Simulation summary

PbCdSn$_{2}$Se$_{4}$ (space group Pmmm, orthorhombic) by GGA-PBEsol -> shear modulus (Hill average) 26.36 GPa, Young's modulus (Hill average) 68.73 GPa, Poisson's ratio (Hill average) 0.304, longitudinal speed of sound in a polycrystal 3.648 km/s, transverse speed of sound in a polycrystal 1.937 km/s, elastic Debye temperature 218.1 K
Sc$_{2}$CAs (space group P6$_{3}$/mmc, hexagonal) by rev-vdW-DF2 -> density of states within about 0.2 eV of the Fermi level 0.254 states/eV per atom
MgHg4STe4 (space group Imm2), -3% uniaxial strain along [001] by r2SCAN meta-GGA (remark: without LO-TO splitting) -> top optical phonon 310 cm⁻¹
Ca$_{2}$SnGeSe$_{4}$ (space group P2/m, monoclinic), -2.25% biaxial strain in the (001) plane by GGA-PBEsol -> lowest optical phonon at the zone centre (negative if imaginary) 48.97 cm⁻¹
MgAl2GeN4 (space group I-42m) by LAK -> theoretical smallest direct gap 4.273 eV
Rb$_{4}$AuBr$_{3}$ (space group Cmmm, orthorhombic) by PET-OMAD-S (machine-learned potential) -> bulk modulus 13 GPa
Fe$_{4}$HfSi$_{3}$ (space group P4/mmm, tetragonal), -3% biaxial strain in the (001) plane, other dimensions held by HSE06 hybrid DFT (remark: doubtful) -> theoretical smallest direct gap 0.553 eV
VCr$_{3}$ (space group Fm-3m, cubic) by r2SCAN+rVV10 -> density of states within about 0.4 eV of the Fermi level 0.572 states/eV per atom, energy of mixing from V and Cr in the Im-3m structure -66.13 meV/atom
Lu$_{5}$In (space group P4/mmm, tetragonal) by vdW-DF2 -> theoretical band gap 0.00 eV
ordered Ta$_{0.5}$Nb$_{0.5}$W (space group Fm-3m, cubic) by SevenNet-0 (machine-learned potential) -> volume 17.1 Å³ per atom
MgScIrGe (space group F-43m, cubic) by MACE-MPA-0 (machine-learned potential) -> elastic constant C11 131.9 GPa, elastic constant C12 142.0 GPa, elastic constant C44 79.33 GPa
Ta$_{5}$Al (space group Cmmm, orthorhombic) by GGA-PBEsol -> bulk modulus 192 GPa
NiCuAl2 (space group P4/mmm) by GGA-PBEsol -> energy of formation -0.45 eV per atom
Ca$_{2}$BiBr (space group R-3m, rhombohedral) by HSE06 hybrid DFT -> volume 33.4 Å³ per atom
HfNb$_{2}$Mo (space group Immm, orthorhombic) by r2SCAN+SOC -> density of states within about 0.2 eV of the Fermi level 1.057 states/eV per atom, mean Fermi velocity 4.225 10⁵ m/s
MgHg$_{3}$S$_{3}$Te (space group Pmn2$_{1}$, orthorhombic), on the lattice of CdHg3S3Te by HSEsol -> theoretical smallest direct gap 1.087 eV
MgGeO$_{3}$ (space group C2/m, monoclinic) by rigid-ion Morse (force field) (remark: without LO-TO splitting) -> top optical phonon 886 cm⁻¹ [expt.: MgGeO3 (R-3): highest zone-centre phonon 719 cm⁻¹ (powder, 293 K, Raman spectroscopy)]
LaYS$_{2}$ (space group P4/mmm, tetragonal) by HISS -> lowest optical phonon at the zone centre (negative if imaginary) 95.59 cm⁻¹
Hf2GaN (space group P63/mmc), +0.5% uniaxial strain along [1-100] by PET-OMat-S (machine-learned potential) -> volume 15.6 Å³ per atom
LaAl$_{2}$GaN$_{4}$ (space group Pmm2, orthorhombic) by r2SCAN meta-GGA -> hole mass (harmonic mean over directions) 0.999 m_e
LaLiAuAg (space group R3m, rhombohedral) by DFT-LDA -> density of states within about 0.2 eV of the Fermi level 0.818 states/eV per atom, mean Fermi velocity 2.774 10⁵ m/s
Ir$_{4}$P$_{4}$Te$_{3}$S (space group R3, rhombohedral) by PET-OMat-S (machine-learned potential) -> volume 18.0 Å³ per atom
CoNi2Ga3 (space group P4/mmm) by HSE06 hybrid DFT (remark: without LO-TO splitting) -> top optical phonon 237 cm⁻¹
AgSiF6 (space group P-1) by MACE-MPA-0 (machine-learned potential) -> volume 13.6 Å³ per atom